Compound, Space group, System, Functional, Remark, Result, experiment
orthorhombic Ge5Si9, Imm2, -, SevenNet-l3i5 (machine-learned potential), -, arithmetic mean of the Voigt and Reuss shear moduli 41.14 GPa; VRH-averaged elastic modulus E 105.8 GPa, -
AlGaSeS, -, sheet, PBE, -, VBM depth below vacuum 6.02 eV, -
orthorhombic sodium cadmium chloride (Na2CdCl4), Pbam, "(010) surface, film thickness 17.7 Å", HSE06@PBE, -, calculated Eg^dir 5.311 eV, -
Ta2MoCN2, Amm2, "(010) surface, 13.6 Å film", r2SCAN, -, surface energy σ 3.54 J/m2, -
trigonal intermetallic RuIr2, P-3m1, "(0001) surface, film thickness 20.1 Å", PBE, -, surface energy σ 2.02 J/m2, -
Fe2CoNi, P4/mmm, "(110) surface, 6.1 Å film", PBEsol, -, mean NN distance 2.377 angstrom; film thickness t from the outermost nuclear positions 4.131 angstrom; shortest interatomic distance 2.324 angstrom, -
CdSiO3, R32, -, PBE, -, length of lattice vector a 5.294 angstrom; c 13.04 angstrom, -
tetragonal lanthanum iron silicide (LaFeSi), P4/nmm, -, PBE, -, electronic density of states near the Fermi level (within about 0.4 eV) 0.816 states/eV per atom, -
2H-CdI2, -, -, PBE+D3(BJ), -, volume per atom 35.4 Å3/atom, CdI2 (P3m1): volume = 35.47 Å³/atom (diffraction)
trigonal ordered Ta0.5Nb0.5N, P-3m1, "(10-10) surface, film thickness 5.0 Å", MACE-MPA-0 (machine-learned potential), -, surface energy σ 2.10 J/m2, -
perovskite BaZrS3, Pnma, "(100) surface, 7.1 Å film", PBEsol, -, surface energy σ 0.54 J/m2, -
tetragonal Na2BrF, P4/mmm, "(110) surface, film thickness 5.6 Å", HSE06@PBE, -, VBM depth below vacuum 8.10 eV, -
monoclinic Ti2N2O, Cc, -, MACE-MPA-0 (machine-learned potential), -, lowest zone-centre optic mode frequency (negative when imaginary) 173.4 1/cm, -
hexagonal Ca6Ag6As5P, P-6, -, LDA, doubtful: it includes the strain energy of another functional's geometry, mixing enthalpy with respect to P-62m CaAgP and P-62m CaAgAs 0.293 meV per atom, -
Cu3BrI2, Imm2, "(100) surface, 4.2 Å film", HSE06, -, calculated band gap Eg 3.22 eV, -
hexagonal barium gallium nitride (Ba3GaN3), P63/m, "(0001) surface, film thickness 14.2 Å", LAK, -, conduction band minimum below the vacuum level 2.20 eV, -
monoclinic indium aluminum oxide (InAlO3), C2/m, "(100) surface, film thickness 6.4 Å", PBE, -, surface energy σ 0.35 J/m2, -
trigonal titanium niobium aluminum carbide (Ti3NbAl2C2), P3m1, "(11-20) surface, film thickness 7.7 Å", r2SCAN, -, work function 3.25 eV, -
tetragonal magnesium cadmium zinc telluride (MgCd2ZnTe4), I-4, -, PBE, -, average electron effective mass 0.09 m0, -
rhombohedral GeSb2Te4, R3m, "sheet, 1L", HSE06, -, calculated Eg^dir 0.746 eV, -
YOI, P4/nmm, "sheet, 2 layers", LDA, -, VBM depth below vacuum 6.38 eV, -
monoclinic In2Ga3As4Sb, Cm, -, PBEsol, -, formation energy per atom -0.21 eV/atom, -
trigonal ordered Mg0.5Zn0.5Se, P3m1, -, PBEsol, -, stiffness matrix element C13 36.99 GPa; stiffness matrix element C33 97.44 GPa; stiffness matrix element C44 15.46 GPa, -
β-Li3Sb, -, "(110) surface, film thickness 4.6 Å", HSEsol, -, VBM depth below vacuum 3.81 eV, "Li3Sb (α, Na3As type, P63/mmc): ionisation energy = 3.9 eV (photoemissive threshold)"